Computed values

When orthorhombic Fe2PtNi in Cmmm ((010) biaxial strain, ε = -3%) is calculated with r²SCAN, the magnetization M is 1.7 μB/atom.

We ran Stillinger-Weber (force field) on tetragonal ordered Hg0.5Zn0.5Te in P-4m2 and found that its cell volume per atom is 31 Å^3/atom.

In experiments on SiC (F-43m), the volume is 10.35 Å³/atom (diffraction). When 3C-SiC is calculated with TPSS, the cell volume per atom is 10 Å^3/atom.

When hexagonal La2Ni2I in P-6m2 ((11-20) biaxial strain, ε = -2.25%) is calculated with PBEsol, the density of states N(E) averaged over approximately EF ± 0.2 eV is 0.933 states/eV per atom and the total energy per atom referenced to zero strain is 5.411 meV atom⁻¹.

When ZnNiO2 in R-3m is calculated with PBEsol, the E_f is -1.0 eV/atom.

In the lab, PrRu2Si2 (I4/mmm) shows a saturation moment per atom of 0.54 μB (single crystal, magnetization). We ran PBE+SOC on tetragonal PrRu2Si2 in I4/mmm and found that its magnetization M is 0.4 μB/atom.

We ran r²SCAN on cubic K2SnBr6 in Fm-3m (at a pressure of 2 GPa) and found that its me* is 0.28 m0.

Measurements on WSe2 (P63/mmc) find a volume of 20.26 Å³/atom (diffraction). We ran PBE+D3(BJ) on 2H-WSe2 and found that its cell volume per atom is 20 Å^3/atom.

We ran PET-OMat-S (machine-learned potential) on tetragonal AuMnAs in P4/nmm (remark: not the ground state; without LO-TO splitting) and found that its highest phonon wavenumber at q = 0 (without LO–TO splitting) is 185 1/cm.

When Ba4MoWCr2O12 in I4/mmm (on the lattice of Sr4MoWCr2O12) is calculated with LDA, the average nearest-neighbor distance ⟨dNN⟩ is 2.061 Å and the average nearest-neighbor distance at the 12-coordinate Ba site is 2.732 Å.

When FeCo (Pm-3m) is measured, the volume is 11.66 Å³/atom (diffraction). We ran EAM (force field) on B2 FeCo and found that its cell volume per atom is 11 Å^3/atom.

We ran PBE on Li2Co3TaO8 in R-3m and found that its orientationally averaged effective hole mass (harmonic average) is 2.708 m0, its Voigt–Reuss–Hill shear modulus is 63.76 GPa, its VRH Young's modulus is 165.5 GPa, its elastic stiffness coefficient c11 is 237.5 GPa and its elastic stiffness coefficient c12 is 99.56 GPa.

We ran Stillinger-Weber (force field) on trigonal ordered Cd0.375Zn0.625S in P3m1 (+3% [1-100] uniaxial strain) and found that its cell volume per atom is 22 Å^3/atom.

We ran r²SCAN on monoclinic HfGeSiO6 in P2 and found that its lattice parameter along the a axis is 5.313 Å, its length of lattice vector b is 6.090 Å, its c-axis length is 5.606 Å, its calculated density is 3.864 g/cm3, its average nearest-neighbor distance ⟨dNN⟩ is 1.689 Å and its β angle of the conventional unit cell is 117.3 degrees.

We ran PBEsol on cubic CsMgF3 in Pm-3m (+1.5% [111] uniaxial strain) and found that its lattice parameter along the a axis is 4.194 Å, its calculated density is 4.823 g/cm3, its average nearest-neighbor distance ⟨dNN⟩ is 2.267 Å, its min. Mg–1NN distance is 2.097 Å, its distance from magnesium to the furthest atom in its first coordination sphere is 2.097 Å and its mean ε_trans is -0.299 %.

When tetragonal Pb2AlNbO6 in P4/mmm (+2% [110] uniaxial strain) is calculated with PBE, the lattice parameter along the a axis is 4.018 Å, the c-axis length is 7.847 Å, the calculated density is 8.262 g/cm3, the average nearest-neighbor distance ⟨dNN⟩ is 2.110 Å, the min. Al–1NN distance is 1.936 Å and the distance from aluminum to the furthest atom in its first coordination sphere is 2.009 Å.

When monoclinic Pb2SeSO6 in Pm ((010) biaxial strain, ε = -2%) is calculated with PBEsol, the total energy per atom referenced to zero strain is 4.534 meV atom⁻¹ and the average in-plane stress (tensile positive) is -2.394 GPa.

When a sheet of WS2 (-0.75% uniaxial strain in its plane, at right angles to a shortest lattice vector) is calculated with PBE, the total energy per atom referenced to zero strain is 0.793 meV atom⁻¹ and the 2D uniaxial stress σ (positive in tension) is -1.048 N/m.

Experimentally, unstrained Si3N4 (P31c) has a volume of 10.49 Å³/atom (diffraction). When α-Si3N4 ((11-20) biaxial strain, ε = +0.5%) is calculated with PBEsol, the cell volume per atom is 11 Å^3/atom.

We ran Tersoff (force field) on monoclinic GeSi2 in C2/m ((001) biaxial strain, ε = +3%) and found that its total energy per atom referenced to zero strain is 19.03 meV atom⁻¹ and its average in-plane stress (tensile positive) is 4.704 GPa.

We ran r²SCAN on tetragonal NiCu2Zn in P4/mmm and found that its calculated E_gap is 0.0 eV.

We ran PBE+D3(BJ) on chalcopyrite CdGeAs2 and found that its cell volume per atom is 25 Å^3/atom.

When cubic CrZrF6 in Fm-3m is calculated with r²SCAN, the density of states N(E) averaged over approximately EF ± 0.2 eV is 0.526 states/eV per atom, the spin polarisation near the Fermi level is 100 % and the largest single-site spin moment (m_max) is 3.698 Bohr magnetons.

When trigonal ordered Sc0.5Al0.5N in P3m1 (same cell size and shape as GaAlN2) is calculated with PBE+rVV10L (remark: without LO-TO splitting), the highest phonon wavenumber at q = 0 (without LO–TO splitting) is 768 1/cm.